formula & space group & case & method & remark & result & measured \\
\hline
AlGaIn2Sb3As & No. 1 & -2% equibiaxial strain in (001) & DFT-r2SCAN & - & elastic strain energy 6.322 meV atom⁻¹; average in-plane stress (σ_xx + σ_yy)/2 (tensile > 0) -1.719 GPa & - \\
Y2CuAl & P4/mmm & - & DFT-HSE06 & - & density of states within about 0.2 eV of the Fermi energy 0.473 states/eV per atom; mean magnitude of the group velocity on the Fermi surface 4.666 10⁵ m/s; VRH shear modulus G 41.57 GPa; modulus of elasticity (Hill average) 103.1 GPa; C11 107.9 GPa; C12 36.94 GPa & - \\
YTeH & No. 187 & -3.6% axial strain in the [0001] direction & DFT-r2SCAN & - & length of lattice vector a 4.041 Å; unit-cell parameter c 4.078 Å; mass per unit volume 6.264 g/cm3; mean nearest-neighbour distance 2.588 Å; min. Y–1NN distance 2.333 Å; largest Y–ligand distance in the first coordination shell 2.333 Å & unstrained YTeH (P-6m2): a = 4.01 Å \\
Sc2Co5IrB4 & Cmmm & - & DFT-PBEsol & - & density of states within about 0.4 eV of the Fermi energy 0.555 states/eV per atom; VRH shear modulus G 133.3 GPa; modulus of elasticity (Hill average) 338.7 GPa; maximum phonon frequency at Γ (simulation cell) 756.4 1/cm; Voigt-Reuss-Hill Poisson ratio ν_VRH 0.271; longitudinal acoustic velocity (polycrystalline average) 7.179 km/s & - \\
VLiBeO4 & No. 82 & +1.5% equibiaxial strain in (100) & DFT-r2SCAN & - & elastic strain energy 1.962 meV atom⁻¹; average in-plane stress (σ_xx + σ_yy)/2 (tensile > 0) 1.886 GPa & - \\
CsAsF6 (cesium hexafluoroarsenate) & No. 166 & - & DFT-PBEsol & doubtful & length of lattice vector a 5.709 Å & - \\
Ga3Al2N5 & I-4m2 & at 2 GPa & DFT-r2SCAN & - & min. optical phonon freq. at Γ (imag. as negative) 141.3 1/cm; κ_l,avg (300 K) 112.0 W/mK; lattice thermal conductivity perpendicular to the c axis at 300 K 134.1 W/mK; isotopically pure lattice thermal conductivity κ_pure at 300 K, averaged over x, y and z 123.4 W/mK & Al0.4Ga0.6N (alloy, P63mc): thermal conductivity = 25 W/(m K) (300 K, 0.7 um thick HVPE film on sapphire, 3-omega) \\
TaTi3C & No. 221 & - & DFT-HSE06 & - & volume 14.9 A^3/atom & - \\